Formula  Symmetry  Case  experiment  Functional  Remark  CBM depth below vacuum [eV]
orthorhombic GeS  Pnma, orthorhombic  2D sheet, 1L  GeS (Pnma): electron affinity 4.11 eV (photoemission ionisation energy minus band gap)  DFT-LDA  -  3.81
CdZnS2  P3m1  (11-20) surface, 7.9 Å film  -  PBE0@PBE  -  3.28
CdGeBrCl5  -  2D sheet  -  GGA-PBEsol  doubtful  5.01
ZrHf2S6  -  sheet  -  optB88-vdW  -  5.53
A-type Y2O3(11-20) slab  -  slab thickness = 3.7 Å  Y2O3 (Ia-3): electron affinity 1.84 eV  GGA-PBEsol  -  1.83
Hg2STe(11-20) slab  P3m1, trigonal  slab thickness = 8.8 Å  -  HSE  -  4.23
GeSi3(11-20) slab  P3m1, trigonal  slab thickness 7.8 Å, H-passivated  -  PBE0@PBE  -  2.57
3C-SiC(110) slab  F-43m, cubic  slab thickness 10.8 Å, H-passivated  -  HSE06@PBE  -  2.90
ilmenite-type ZnTiO3(11-20) slab  R-3, rhombohedral  slab thickness = 10.1 Å  -  GGA-PBE  -  4.43
AlGaN2(100) slab  P-4m2, tetragonal  slab thickness = 14.1 Å  -  PBE+D3(BJ)  -  3.50
α-SnO  P4/nmm, tetragonal  2D sheet, 1L  SnO (P4/nmm): electron affinity 3.8 eV (printed film about 4 nm thick, UPS)  rev-vdW-DF2  -  2.57
TiSiO4  Cmmm  (100) surface, 6.3 Å film  -  GGA-PBE  -  4.66
InBAsP(100) slab  Pmn21, orthorhombic  slab thickness = 5.5 Å  -  GGA-PBEsol  -  4.76
Janus SnSSe  P3m1, trigonal  2D sheet, 1L  -  PBE+D3(BJ)  doubtful  5.08
PtPdSe4  P21/c  (010) surface, 11.8 Å film  -  GGA-PBE  -  4.39
In2GaAs2Sb(11-20) slab  P3m1, trigonal  slab thickness = 8.6 Å  -  GGA-PBEsol  -  3.96
MgGeN2(11-20) slab  R3m, rhombohedral  slab thickness = 8.0 Å  -  GGA-PBEsol  -  4.26
BN  P-6m2  sheet, 4 layers  BN (cubic, F-43m): electron affinity -0.3 eV  vdW-DF-cx  doubtful  1.70
GaAlO3(11-20) slab  R3c, rhombohedral  slab thickness = 9.8 Å  -  GGA-PBEsol  -  4.84
HfO2(100) slab  P42/nmc, tetragonal  slab thickness = 5.4 Å  HfO2 (phase not stated): electron affinity 2.7 eV  GGA-PBE  -  2.21
YScInN3(11-20) slab  P3m1, trigonal  slab thickness = 8.4 Å  -  GGA-PBE  -  2.79
Sb2Te3  R-3m, rhombohedral  2D sheet, 2-layer  -  PBEsol+D3  -  4.14
Mg2ZnSTe2(11-20) slab  P3m1, trigonal  slab thickness = 6.5 Å  -  GGA-PBE  -  3.60
HfTiO4(100) slab  I-4m2, tetragonal  slab thickness = 7.8 Å  -  GGA-PBE  -  3.89